huanzalaite (MgWO₄), -1.5% uniaxial strain along [010] | HSE | average electron effective mass: 2.51 m_e
manganese aluminum germanide (MnAlGe) (I4mm, no. 107) | WC | ΔE_f: -0.24 eV per atom
sodium lanthanum titanium oxide (NaLaTi₂O₆) (P4/mmm, no. 123) | SevenNet-0 (machine-learned potential) | c44: 72.64 GPa | Voigt-Reuss-Hill Poisson ratio ν_VRH: 0.292 | polycrystalline longitudinal sound velocity: 7.615 km s⁻¹ | aggregate shear-wave velocity V_S: 4.126 km s⁻¹ | Debye temperature from elastic wave velocities: 599.2 K
ordered HfPtZn₀.₇₅Cd₀.₂₅ (P1̄, no. 2), -1.2% biaxial strain in the (010) plane | r²SCAN | maximum first-shell bond length around zinc: 3.250 Å | strain perpendicular to the (010) plane: 1.104 %
hafnium tungsten ruthenium silicide (Hf₂WRu₃Si₃) (Amm2, no. 38) | PET-OMat-S (machine-learned potential) | lowest optical-branch frequency at the BZ center (negative for an imaginary mode): 81.08 cm^-1
hexagonal Ge2Bi2Te5 (P-3m1), -1.6% biaxial strain in the (0001) plane | PBE0@PBE | calculated direct band gap: 1.609 eV
C12H8AgN5O3 (C2), at 4 GPa | MACE-MPA-0+D3(BJ) (machine-learned potential) (remark: doubtful: it relaxed to a cell whose proportions differ from the given one's by over 8%; without LO-TO splitting) | highest Γ-point phonon frequency: 3207 cm^-1
intermetallic TiTa₂Mo (Fm3̄m, no. 225) | LAK | ΔE_f: -0.04 eV per atom
SrSbAsO₆ (P3̄1c, no. 163) | TASK | average electron effective mass: 0.56 m_e
Mg₄Mn₃S₆Se (R3m, no. 160) | r²SCAN | hole effective mass (harmonic mean over directions): 0.660 m_e | largest local magnetic moment (spin contribution): 4.459 Bohr magnetons
potassium lithium scandium bromide (K₂LiScBr₆) (I4/m, no. 87) | HSE | threshold energy for strong absorption (10 per micrometer): 4.654 eV | spectral reflectance at 589 nm: 8.973 % | optical constant n at 589 nm: 1.855 | k (589 nm): 0.000 | optical constant n at 193 nm: 1.668 | k (193 nm): 0.517
C₆H₄F₈N₂O₆ (P1̄, no. 2), at 0.5 GPa | HISS | calculated energy band gap: 7.29 eV
ordered IrPSe₀.₇₅S₀.₂₅ (R3, no. 146) | HLE16 | average electron effective mass: 0.47 m_e
SrBa3Au4 (P3m1) | HSE | lowest optical-branch frequency at the BZ center (negative for an imaginary mode): 11.02 cm^-1
Sr2RuPbO6 (P4/mmm) | SevenNet-l3i5 (machine-learned potential) | lowest optical-branch frequency at the BZ center (negative for an imaginary mode): -175.2 cm^-1
intermetallic Co₇Al (Fm3̄m, no. 225), -0.8% biaxial strain in the (001) plane | EAM (force field) | E_strained − E_unstrained: 0.581 meV atom⁻¹ | average in-plane stress (σ_xx + σ_yy)/2 (tensile > 0): -1.023 GPa
YCoMn (Pmma) | r²SCAN | lowest optical-branch frequency at the BZ center (negative for an imaginary mode): 95.86 cm^-1
intermetallic Ti₄FePd₃ (P4/mmm, no. 123) | EAM (force field) | cell volume per atom: 16.0 Å3/atom
intermetallic Pt₃Fe₃Cu₂ (Cmmm, no. 65), on the lattice of Ni3Fe3Cu2 | HSE12s (remark: doubtful: the cell isn't fully relaxed) | total magnetic moment per atom: 1.39 μB/atom
plutonium silicide (PuSi) (Pnma, no. 62) | SevenNet-0 (machine-learned potential) | cell volume per atom: 22.4 Å3/atom; vs expt.: volume = 21.85 Å³/atom (diffraction)
InGeTe₃ (P3̄1m, no. 162), +0.5% biaxial strain in the (0001) plane | N12-SX | calculated energy band gap: 1.05 eV
GeAs₂S₂Te₂ (Pmm2, no. 25) | DFT-LDA | calculated energy band gap: 0.00 eV
tin cadmium telluride (SnCdTe₂) (R3m, no. 160) | HSE03 | calculated energy band gap: 0.95 eV
iron vanadium sulfide (FeV₂S₆) (C2/m, no. 12), +2% uniaxial strain along [010] | r2SCAN+D3(BJ) | length of lattice vector a: 14.75 Å | unit-cell parameter b: 3.245 Å | lattice constant c: 6.816 Å | D_calc: 3.794 g/cm³ | average nearest-neighbour interatomic distance: 2.248 Å | min. V–1NN distance: 2.169 Å
lead tin magnesium telluride (PbSnMgTe₃) (Imm2, no. 44), +3% biaxial strain in the (100) plane | vdW-DF2 | E_strained − E_unstrained: 10.20 meV atom⁻¹ | average in-plane stress (σ_xx + σ_yy)/2 (tensile > 0): 1.401 GPa
intermetallic ZrRuFeSn (F4̄3m, no. 216), on the lattice of ZrRuFeGe | optPBE-vdW | total magnetic moment per atom: 0.00 μB/atom
LaGeO2Br (I4mm) | TASK | calculated energy band gap: 3.24 eV
intermetallic TaCu₅Al₄ (P4/mmm, no. 123), on the lattice of TaCo5Al4 | r²SCAN | density of states N(E) averaged over approximately E_F ± 0.2 eV: 0.228 states/eV per atom
intermetallic Ta₈Ru₃In (P4/mmm, no. 123) | HSE | calculated energy band gap: 0.00 eV
CuAu-type NbIr, +2% uniaxial strain along [001] | HSEsol | calculated energy band gap: 0.00 eV; vs expt.: unstrained NbIr (phase not stated): band gap = 0 eV (a metal, no gap)
intermetallic TiMnCo₄Pb₂ (P4/nmm, no. 129) | GGA-PBEsol | total magnetic moment per atom: 0.88 μB/atom
lanthanum nickel oxide (LaNi₇O₁₂) (Im3̄, no. 204) | r²SCAN | cell volume per atom: 9.4 Å3/atom